DFT results

Q: What does DFT-r2SCAN give for lambda-manganese dioxide?
A: The calculated smallest direct band-gap energy E_g,dir is 2.38 eV.
In the lab, MnO2 (P42/mnm) shows a band gap of 0.26 eV (powder).

Task: estimate the DFT-HSE06 result for Sr2BiGaO6 [I4/m].
Answer: calculated bandgap energy 1.76 eV

Q: What does DFT-r2SCAN give for half-Heusler GdNiBi?
A: The crystallographic density D_x is 10.32 g/cm^3, the energy relative to competing phases is 4 meV atom⁻¹ and the atomization energy per atom is 4.37 eV atom⁻¹.

Q: What does DFT-HSE06 give for KCdCl3 [Pnma]?
A: The calculated bandgap energy is 5.07 eV.

Q: What does DFT-PBE give for HoIrB2 [Pnma]?
A: The bulk modulus B is 198 GPa.

Task: estimate the DFT-r2SCAN result for NaCoF4 [P2_1/c].
Answer: volume per atom 12.4 Å^3/atom

Q: What does DFT-r2SCAN give for YPdH3 [P-6m2]?
A: The net magnetic moment μ is 0.00 Bohr magnetons per atom.

Task: estimate the DFT-PBE result for GaSBr [P42].
Answer: calculated smallest direct band-gap energy E_g,dir 2.97 eV